Simulation summary

compound; symmetry; case; functional; remark; result; expt.
Ge3Si; P-1; neutral Ge interstitial, 32-atom cell, Ge-rich; MACE-MPA-0 (machine-learned potential); -; formation energy 2.8 eV; -
TiMo5 (100) surface; P2/m; 5.5 Å thick; PBE; -; electronic DOS in a window of about ±0.2 eV centered on the Fermi energy 1.246 states/eV per atom; -
hexagonal lanthanum oxide; P-3m1; fluorine-for-oxygen substitution (4-fold site), 1 of 18 replaced; rev-vdW-DF2; doubtful: it includes the strain energy of another functional's geometry; energy of substitution 1.0 eV; -
K2HCl; R-3m; (11-20) surface, 8.6 Å film; HSE06; -; electron affinity 1.0 eV; -
Ti2PdZn (110) surface; P4/mmm; 9.0 Å thick; rev-vdW-DF2; -; electronic DOS in a window of about ±0.2 eV centered on the Fermi energy 1.515 states/eV per atom; -
TiCrC2 (10-10) surface; R-3m; 3.4 Å thick; r2SCAN; doubtful: it includes the strain energy of another functional's geometry; γ_surf 2.8 J m-2; -
GaAl3S6 (010) surface; Cm; 5.4 Å thick; vdW-DF; -; electron affinity 4.0 eV; -
GaAlPAs; R3m; -; PBEsol; -; "computed maximum bandgap in the neighbourhood of the Fermi energy 1.159 eV; computed E_LUMO − E_HOMO 1.159 eV"; -
WTeSe; C2/m; 2D sheet, 1-layer; rev-vdW-DF2; -; electron effective mass 0.34 m_0; -
4H-SnS2; P63mc; sheet, 3 layers; LDA; -; electron affinity 5.7 eV; SnS2 (P-3m1): electron affinity 4.2 eV
MgZn2Se3; P3m1; -; PBEsol; -; "computed maximum bandgap in the neighbourhood of the Fermi energy 1.449 eV; computed E_LUMO − E_HOMO 1.449 eV"; -
mercury (11-20) surface; P63/mmc; 16.2 Å thick; PBEsol; -; work function Φ 4.7 eV; Hg (solid, R-3m): work function 4.49 eV (83 to 234 K, photoelectric threshold)
HfZrN2; P-6m2; neutral Hf vacancy, 36-atom cell, from the pure elements; PBEsol; -; formation energy 4.4 eV; -
palladium(II) selenide; P-3m1; neutral palladium antisite on the selenium site, periodic cell with 36 atoms; PBEsol; -; "mean outward NN displacement Δr around the defect 0.119 Å; maximum host-atom displacement Δr_max 0.493 Å"; -
SnPtS4; P2/m; sheet, 2 layers; r²SCAN+rVV10; -; ionization potential (IP) 6.4 eV; -
HgZn2SeTe2; Imm2; -; PET-MAD-S 1.6 (machine-learned potential); -; formation energy -0.5 eV per atom; -
TiO2; -; (001) film, about 9 Å thick, with Se for the outermost O; PBE; -; electron affinity 5.0 eV; -
BaSrRuO4 (100) surface; I4mm; 3.9 Å thick; PBEsol; -; electronic DOS in a window of about ±0.2 eV centered on the Fermi energy 0.700 states/eV per atom; -
Heusler TiAlRu2; Fm-3m; Ag substituting for Ru, 1 in 16; PBE; doubtful: the average over energy may be far from the value at the Fermi level itself, and can even change the other way; electronic DOS in a window of about ±0.4 eV centered on the Fermi energy 0.554 states/eV per atom; -
Mo4AlCrN6; R3; -; PBEsol; -; "volumetric mass density 8.122 g cm⁻³; average nearest-neighbor distance ⟨dNN⟩ 2.065 Å; a-axis length 4.860 Å; lattice parameter c 16.39 Å; mean Cr–neighbor distance (6 nearest neighbors) 2.101 Å; mean Al–neighbor distance (6 nearest neighbors) 2.045 Å"; -
MgZnO2 (010) surface; Cm; 4.9 Å thick; PBE+D3; -; ionization potential (IP) 5.7 eV; -
SnSi3CGe3 (010) surface; Cm; 11.4 Å thick; PBEsol; -; work function Φ 4.3 eV; -
Sn4Si3Ge5; Cm; -; PBEsol; -; "mean Si–neighbor distance (4 nearest neighbors) 2.496 Å; mean Ge–neighbor distance (4 nearest neighbors) 2.539 Å"; -
Li16Nb2N8O; R-3; neutral N vacancy (site 1 of 2), 27-atom cell, from the pure elements; PBEsol; doubtful: it includes the strain energy of another functional's geometry; formation energy 4.3 eV; -
BaSrHf2O6; P4/mmm; -; PBEsol; -; average volume per atom 14 Å³ per atom; -
WS2; P63/mmc; sheet, 2 layers; HSE06; -; computed smallest direct gap 2.388 eV; bulk WS2 (P63/mmc): smallest direct gap 1.97 eV (spectroscopic ellipsometry)
tin (0001) surface; P63/mmc; hydrogen-terminated film, 7.7 Å thick; PBE; -; "film thickness t between the outermost non-hydrogen atom centers 4.652 Å; minimum pair distance r_min (H atoms omitted) 2.850 Å"; -
GST124; R-3m; gold-for-germanium substitution, 1 of 4 replaced; PBEsol; -; "a-axis length 4.233 Å; lattice parameter c 38.70 Å; mean distance between the dopant and its 6 nearest neighbours 2.856 Å; atomic volume change ΔΩ/Ω0 -0.976 %"; -
BaNCSCl; P21/m; -; HSE06@PBE; -; "computed maximum bandgap in the neighbourhood of the Fermi energy 5.174 eV; computed E_LUMO − E_HOMO 5.174 eV"; -
Ni3IrSi4; Pm; neutral iridium antisite on the nickel site (site 2 of 3), periodic cell with 32 atoms; PBE; -; electronic DOS in a window of about ±0.4 eV centered on the Fermi energy 0.279 states/eV per atom; -
MoCo2B4; -; (001) film, about 12 Å thick; PBEsol; -; work function Φ 5.1 eV; -
copper disulfide (001) surface; Pa-3; 8.6 Å thick; r²SCAN+D3(BJ); -; electronic DOS in a window of about ±0.2 eV centered on the Fermi energy 0.540 states/eV per atom; -